First-principles data

When L12 U3Si is calculated with PET-OMat-S (machine-learned potential), the ΔHf is -0.24 eV per atom. Experimentally, U3Si (I4/mcm) has a formation enthalpy of -100 kJ/mol (fluorine bomb calorimetry).
When cubic Mg2Y6N (Fm-3m, no. 225) is calculated with PBEsol, the volume per atom is 25.8 Å^3/atom.
We ran PET-MAD-S 1.6+D3(BJ) (machine-learned potential) on Sb2Si3S9 (P63/m) (-1% biaxial strain in the (0001) plane) and found that its volume per atom is 25.5 Å^3/atom.
We ran HSE06 on Sc2VAsO8 (I-4) and found that its calculated E_gap is 4.28 eV.